Simulation summary

We ran PET-MAD-S 1.6 (machine-learned potential) on Al3PAs2 in I-4m2 (+1% biaxial strain in the (001) plane) and found that its volume is 22 Å³/atom.

When La3BiSe3 in C2/m, No. 12 is calculated with GGA-PBEsol, the volume is 35 Å³/atom.

When Ti2CuAg3 in P-6m2, No. 187 ((11-20) biaxial strain, ε = -0.75%) is calculated with HSE03, the volume is 16 Å³/atom.

We ran r2SCAN+D4 on hexagonal InGaO3 and found that its volume is 11 Å³/atom. Experimentally, it has a volume of 11.42 Å³/atom (diffraction).

When Rb3AuI2 in Immm, No. 71 is calculated with HSE03, the volume is 50 Å³/atom.

We ran r²SCAN on NaSbO2 (sodium antimonite) in C2/c, No. 15 and found that its volume is 15 Å³/atom.

We ran vdW-DF2 on TiGaTa2C4 in P2/m, No. 10 and found that its volume is 12 Å³/atom.

We ran HSE06 on VIr2Zn in P4/mmm, No. 123 (at p = 2 GPa) and found that its volume is 14 Å³/atom.